Calculated properties

1. titania (TiO2) in P6222: PBE atomic volume 20 A^3/atom; vs observed: TiO2 (P42/mnm): volume = 10.39 Å³/atom (300 K, diffraction)
2. NaInS2 in R-3m, biaxially strained by +3% in the (0001) plane: LDA atomic volume 21 A^3/atom; vs observed: unstrained NaInS2 (R-3m): volume = 20.76 Å³/atom (diffraction)